Benchmark for C14H26N4 (P-1)

Volume. Calculations give 7.68 Å³/atom with r2SCAN+rVV10. Experiment gives 8.18 Å³/atom (150 K, diffraction).